Simulation summary

Compound	Theory	Volume [Å³/atom]	measured
cassiterite (SnO2)	r2SCAN	12.1	volume = 11.91 Å³/atom (diffraction)